At the DFT (r2SCAN) level, PbSi4C5 (Imm2) (remark: without LO-TO splitting) shows a top zone-centre optical mode of 877 cm-1. At the DFT (PBEsol) level, MnTiTa (Imma) (remark: doubtful: it relaxed to a cell whose proportions differ from the given one's by over 8%; without LO-TO splitting) shows a top zone-centre optical mode of 420 cm-1. According to r2SCAN+D3(BJ), Ba2GeI6 (R-3m) (remark: without LO-TO splitting) has a top zone-centre optical mode of 140 cm-1. At the DFT (r2SCAN) level, GeSi3 (P-4m2) (at 1 GPa) (remark: without LO-TO splitting) shows a top zone-centre optical mode of 501 cm-1. Experimentally, Si0.75Ge0.25 (diamond-type random alloy, Fd-3m) has a highest zone-centre phonon of 502 cm⁻¹ (film, 300 K, Raman scattering).